Simulation summary

1. Ca₂GeO₄ (space group No. 14): DFT-PBEsol shortest distance from Ca to another atom 2.283 Å
2. LiInTe2 (space group I4/mcm): PET-MAD-S 1.6 (machine-learned potential) (remark: without LO-TO splitting) top optical phonon 192 cm-1
3. Al₂BiLaO₆ (space group No. 146): PET-OMat-S (machine-learned potential) elastic constant C44 86.85 GPa, Poisson's ratio (Hill average) 0.246, longitudinal speed of sound in a polycrystal 6.188 km/s, transverse speed of sound in a polycrystal 3.589 km/s, elastic Debye temperature 530.0 K
4. RuB₄ (space group No. 58): revPBE density of states within about 0.2 eV of the Fermi level 0.238 states/eV per atom
5. InBAlN₃ (space group No. 156): DFT-PBEsol hole mass (harmonic mean over directions) 0.441 m_e
6. TiSnPb₂O₆ (space group No. 99): DFT-PBEsol computed smallest direct gap 2.234 eV
7. antiperovskite Sr3NSb (space group Pm-3m): DFT-PBEsol (remark: without LO-TO splitting) top optical phonon 237 cm-1
8. γ-Bi₂Pt, +2.4% biaxial strain in the (0001) plane: DFT-PBEsol density of states within about 0.2 eV of the Fermi level 0.494 states/eV per atom
9. BiNaS₂ (space group No. 187): DFT (r2SCAN) hole mass (harmonic mean over directions) 0.798 m_e
10. alpha-Ga₂O₃ (space group No. 167): GLLB-SC computed band gap 4.9 eV; vs expt.: band gap 5.1 eV (α, corundum)
11. Zr2VNb2N5 (space group R3m): r²SCAN+rVV10 (remark: doubtful: it includes the strain energy of another functional's geometry) energy of formation -1.5 eV/atom
12. orthorhombic tridymite (SiO₂) (space group No. 20), +3% uniaxial strain along [010]: DFT-PBEsol (remark: without LO-TO splitting) top optical phonon 1236 cm-1; vs expt.: unstrained SiO2 (P42/mnm): highest zone-centre phonon 966.2 cm⁻¹ (Raman)
13. FeCo₃ (space group No. 12): MEAM (force field) volume 11 Å³/atom
14. Ti3W3Ir2 (space group Pmm2), +2.4% biaxial strain in the (001) plane: DFT-PBEsol volume 16 Å³/atom
15. Pb2SSe (space group P21/m), -2.4% uniaxial strain along [001]: MACE-MPA-0 (machine-learned potential) energy relative to the unstrained cell 2.020 meV/atom, uniaxial stress, positive in tension -0.908 GPa
16. Cd₃S₂Se (space group No. 119): DFT-PBEsol shear modulus (Hill average) 16.67 GPa, Young's modulus (Hill average) 45.66 GPa, elastic constant C11 86.56 GPa, elastic constant C12 36.71 GPa, elastic constant C13 52.32 GPa